Task: estimate the vdW-DF-cx result for W3MoTe8 in No. 187.
Answer: calculated bandgap 0.71 eV

Q: What does LDA (VWN) give for KPrH2 in No. 164 (external pressure of 1.5 GPa)?
A: The calculated bandgap is 0.00 eV.

Task: estimate the PBEsol0 result for In3P2Sb in No. 22.
Answer: calculated bandgap 1.01 eV

Q: What does DFT-PBEsol give for GaTaO4 in P3121?
A: The calculated bandgap is 4.67 eV.
In the lab, GaTaO4 (P2/c) shows a band gap of 4.61 eV (powder, diffuse reflectance).